First-principles data

Formula, Symmetry, System, Theory, Remark, Result, experiment
Ga₂AlAs₃, No. 156, on the lattice of Ga2AlP3, hybrid DFT (HSE06), -, calculated lowest direct bandgap 2.559 eV, -
Mn₃Fe₃Sn₂, No. 187, -, MACE-MPA-0 (machine-learned potential), -, lowest zone-center optical phonon frequency (negative if imaginary) 83.13 cm-1, -
TiSiC₂, No. 160, -, PET-OMat-S+D3(BJ) (machine-learned potential), -, ΔE_f -0.07 eV atom⁻¹, -
Ta3Nb2VN6, P3, +2.4% biaxial strain in the (0001) plane, DFT (r2SCAN), -, cell parameter a 5.295 Å; unit-cell parameter c 5.676 Å; density ρ 10.40 g/cm^3; ⟨d_NN⟩ 2.098 Å; minimum first-shell distance around Nb 2.077 Å; distance from niobium to the furthest atom in its first coordination sphere 2.179 Å, -
marcasite FeTe₂, -, -, DFT (r2SCAN), -, calculated lowest direct bandgap 0.821 eV, -
cubic CsPbBr3, Pm-3m, +2.25% shear strain between [001] and [110], DFT (PBE), -, ⟨d_NN⟩ 3.248 Å; minimum first-shell distance around Cs 4.216 Å; distance from cesium to the furthest atom in its first coordination sphere 4.284 Å, -
NaNO2, Imm2, +2% uniaxial strain along [010], SCAN, -, electron effective mass 3.07 m₀, -
NbW3Si4, Pmm2, on the lattice of ZrW3Si4, DFT (PBEsol), -, density of electronic states g(E) within roughly 0.2 eV on either side of the Fermi level 0.523 states/eV per atom, -
Bi2TiAlO6, R3, -, PET-OMat-S (machine-learned potential), without LO-TO splitting, highest optical phonon frequency at Γ 641 cm-1, -
L10 AuAg, No. 123, -3% uniaxial strain along [100], PBE+D3(BJ), -, "density of electronic states g(E) within roughly 0.2 eV on either side of the Fermi level 0.256 states/eV per atom; average electron speed at the Fermi level 12.97 10⁵ m/s; uniaxial stress (+ tensile, − compressive) -5.675 GPa", -
HfSiC₂, No. 186, -1.5% biaxial strain in the (0001) plane, DFT (PBEsol), -, calculated bandgap 0.76 eV, -
VMo2TaC4, R3m, -, PET-OMAD-S (machine-learned potential), -, K_0 311 GPa, -
Co₂Ni₃Si₁₀, No. 139, -1.5% biaxial strain in the (001) plane, DFT (PBEsol), -, volume per atom 12.5 A^3/atom, -
Cu5CoSn2, Pmm2, at 10 GPa, DFT (PBE), -, cell parameter a 4.242 Å; cell length b 5.269 Å; unit-cell parameter c 4.737 Å; density ρ 9.632 g/cm^3; ⟨d_NN⟩ 2.565 Å; minimum first-shell distance around Cu 2.541 Å, -
Mn2CoAuSb2, R3m, -, PET-OMat-S (machine-learned potential), without LO-TO splitting, highest optical phonon frequency at Γ 240 cm-1, -
MoSeTe, -, ultrathin sheet, HSEsol, doubtful, E_vac − E_VBM 5.22 eV, -
Ru₂Cl₅Br, No. 38, -3% biaxial strain in the (001) plane, rev-vdW-DF2, -, density of electronic states g(E) within roughly 0.2 eV on either side of the Fermi level 0.662 states/eV per atom; mean in-plane stress σ_∥ (positive = tensile) -2.758 GPa, -
Ti₂CN, No. 166, -, LDA (VWN), -, density of electronic states g(E) within roughly 0.2 eV on either side of the Fermi level 0.326 states/eV per atom; average electron speed at the Fermi level 6.076 10⁵ m/s, -
Mg4GeSiO8, I-4, -, rigid-ion Morse (force field), -, lowest zone-center optical phonon frequency (negative if imaginary) 115.8 cm-1, -
alpha-Sn, -, -, MACE-MPA-0 (machine-learned potential), -, VRH shear modulus G 10.71 GPa; aggregate Young's modulus Y (VRH) 29.25 GPa; elastic stiffness constant C11 48.07 GPa; elastic stiffness constant C12 30.22 GPa; elastic stiffness constant C44 12.10 GPa; ν_VRH 0.365, "C11 69 GPa (cubic, single crystal), C12 33 GPa (inelastic neutron scattering data), C44 36.2 GPa (gray tin, 300 K); Sn (I41/amd): shear modulus 20.8 GPa (polycrystal, rolled), Poisson's ratio 0.34 (polycrystal, rolled); Sn (tetragonal (white tin), I41/amd): Young's modulus 53 GPa"
Sn₃Si₃P₈, No. 174, -, PET-OMat-S (machine-learned potential), -, VRH shear modulus G 19.88 GPa; aggregate Young's modulus Y (VRH) 52.58 GPa; elastic stiffness constant C11 72.96 GPa; elastic stiffness constant C12 42.93 GPa; elastic stiffness constant C13 31.99 GPa; elastic stiffness constant C33 84.52 GPa, -
NaTlH₄N₂, No. 6, at 3 GPa, HSE06@PBE, -, calculated bandgap 1.80 eV, -
TiWTe₈, No. 89, -, PET-MAD-S 1.6 (machine-learned potential), -, ΔE_f -0.23 eV atom⁻¹, -
Sn2Si5Ge7, Imm2, Imm2 order with 48% unlike pairs, DFT (PBE), doubtful: it includes the strain energy of another functional's geometry, ΔE_f 0.07 eV atom⁻¹, -